First-principles data

calcite CaCO3
functional: RPBE
modulus of elasticity in shear (isotropic): 30.0 GPa
E_iso: 77.9 GPa
isotropic Poisson's ratio: 0.298
elastic stiffness c11: 129 GPa
elastic stiffness c12: 48.1 GPa
elastic stiffness c13: 42.4 GPa
expt.: shear modulus 30.6 GPa (calcite, isotropic polycrystal average), Young's modulus 84 GPa (calcite, polycrystal, quasi-isotropic average), Poisson's ratio 0.32 (calcite, isotropic polycrystalline average), C11 137.4 GPa (calcite, single crystal, 298 K), C12 54.2 GPa (calcite, single crystal), C13 54.64 GPa (calcite, single crystal, 300 K)

scheelite-type CaMoO4
functional: r²SCAN+D3
modulus of elasticity in shear (isotropic): 42.3 GPa
E_iso: 109 GPa
isotropic Poisson's ratio: 0.293
elastic stiffness c11: 158 GPa
elastic stiffness c12: 69.6 GPa
elastic stiffness c13: 51.5 GPa
expt.: shear modulus 39.9 GPa (powellite, single crystal, 298 K, isotropic average), Young's modulus 103 GPa, Poisson's ratio 0.291 (293 K, Hill average from single-crystal elastic constants), C11 145 GPa (tetragonal, single crystal, 298 K), C12 64.8 GPa (single crystal, 293 K), C13 46.6 GPa (tetragonal, single crystal, 298 K)

zinc-blende ZnS in F-43m, No. 216
functional: DFT (PBE)
modulus of elasticity in shear (isotropic): 33.3 GPa
E_iso: 86.1 GPa
isotropic Poisson's ratio: 0.293
elastic stiffness c11: 96.8 GPa
elastic stiffness c12: 55.7 GPa
elastic stiffness c13: 55.7 GPa
expt.: shear modulus 32.3 GPa (sphalerite, isotropic polycrystalline average), Young's modulus 75 GPa (zincblende), Poisson's ratio 0.31 (sphalerite), C11 101.1 GPa (cubic), C12 62.7 GPa (zinc blende)

diamond cubic Sn
functional: hybrid DFT (HSE06)
modulus of elasticity in shear (isotropic): 27.2 GPa
E_iso: 67.6 GPa
isotropic Poisson's ratio: 0.241
elastic stiffness c11: 69.5 GPa
elastic stiffness c12: 30.5 GPa
elastic stiffness c13: 30.5 GPa
expt.: C11 69 GPa (cubic, single crystal), C12 29.3 GPa (inelastic neutron scattering); Sn (I41/amd): shear modulus 19 GPa (single crystal), Poisson's ratio 0.33 (293 K, annealed); Sn (body-centred tetragonal, I41/amd): Young's modulus 55 GPa

gillespite (BaFeSi4O10)
functional: r²SCAN+D3
remark: D3 may have made this false
modulus of elasticity in shear (isotropic): 28.2 GPa
E_iso: 76.8 GPa
isotropic Poisson's ratio: 0.361
elastic stiffness c11: 162 GPa
elastic stiffness c12: 104 GPa
elastic stiffness c13: 63.4 GPa

gadolinium gallium garnet (Gd3Ga5O12)
functional: hybrid DFT (HSE06)
modulus of elasticity in shear (isotropic): 87.8 GPa
E_iso: 225 GPa
isotropic Poisson's ratio: 0.281
elastic stiffness c11: 282 GPa
elastic stiffness c12: 115 GPa
elastic stiffness c13: 115 GPa
expt.: shear modulus 88.25 GPa (garnet, single crystal, 298 K, Hill average of single-crystal constants, adiabatic, ultrasonic pulse), Young's modulus 225 GPa (single crystal, undoped), Poisson's ratio 0.28 (garnet, single crystal), C11 287 GPa (garnet), C12 114.9 GPa (garnet, single crystal, 293 K)

benitoite-type BaTiSi3O9
functional: vdW-DF3-opt2
modulus of elasticity in shear (isotropic): 57.3 GPa
E_iso: 147 GPa
isotropic Poisson's ratio: 0.288
elastic stiffness c11: 186 GPa
elastic stiffness c12: 67.0 GPa
elastic stiffness c13: 82.0 GPa

fluorite CdF2
functional: BEEF-vdW
modulus of elasticity in shear (isotropic): 25.6 GPa
E_iso: 69.9 GPa
isotropic Poisson's ratio: 0.363
elastic stiffness c11: 155 GPa
elastic stiffness c12: 50.5 GPa
elastic stiffness c13: 50.5 GPa
expt.: shear modulus 32.62 GPa (fluorite, 295 K, Hill average of single-crystal constants, ultrasonic pulse), Poisson's ratio 0.36 (fluorite, 295 K, Hill average of single-crystal constants, ultrasonic pulse), C11 184 GPa (cubic), C12 68 GPa (fluorite, single crystal, 300 K, ultrasonic)